First-principles data

When lithium monosilicide in Immm, #71 is calculated with PBEsol, the mean atomic volume is 18 Å³/atom. Experimentally, LiSi (I41/a) has a volume of 15.70 Å³/atom (293 K, diffraction).

When monoclinic silver telluride (biaxial ε∥ = +0.8%, (010) plane) is calculated with r2SCAN, the mean atomic volume is 23 Å³/atom. When unstrained Ag2Te (P21/c) is measured, the volume is 22.56 Å³/atom (297 K, diffraction).

When TaSiC2 in P63mc, #186 (biaxial ε∥ = +1.2%, (0001) plane) is calculated with SevenNet-0 (machine-learned potential) (remark: doubtful: it relaxed to a cell whose proportions differ from the given one's by over 8%), the mean atomic volume is 12 Å³/atom.

When LiCaAlAs2 in Pmmm is calculated with PBE+D4, the mean atomic volume is 26 Å³/atom.

When PbCdPtFe in P4mm, #99 is calculated with PBEsol, the mean atomic volume is 18 Å³/atom.

When Cd2SeTe in P3m1, #156 is calculated with PBE+D3(BJ), the mean atomic volume is 31 Å³/atom.

We ran PBEsol on rutile titanium dioxide (biaxial ε∥ = -3%, (001) plane) and found that its mean atomic volume is 10 Å³/atom. Measurements on unstrained TiO2 (P42/mnm) find a volume of 10.41 Å³/atom (diffraction).

We ran PET-OMat-S (machine-learned potential) on Fe6AgSn4 in R-3m and found that its mean atomic volume is 16 Å³/atom.

We ran PET-MAD-S 1.6 (machine-learned potential) on ZrBaSb6 in C2/m, #12 (biaxial ε∥ = +1.2%, (001) plane) and found that its mean atomic volume is 32 Å³/atom.

We ran SevenNet-l3i5 (machine-learned potential) on A15 Nb3Sb (biaxial ε∥ = +0.8%, (001) plane) and found that its mean atomic volume is 19 Å³/atom. Experiment gives unstrained Nb3Sb (Pm-3n) a volume of 18.24 Å³/atom (diffraction).

We ran LDA on magnesium telluride in P63/mmc, #194 (under an applied pressure of 2 GPa) and found that its mean atomic volume is 29 Å³/atom. In the lab, MgTe (P63mc) at ambient pressure shows a volume of 33.00 Å³/atom (diffraction).

When Ge2Sn in I4/mmm, #139 is calculated with optB88-vdW, the mean atomic volume is 24 Å³/atom.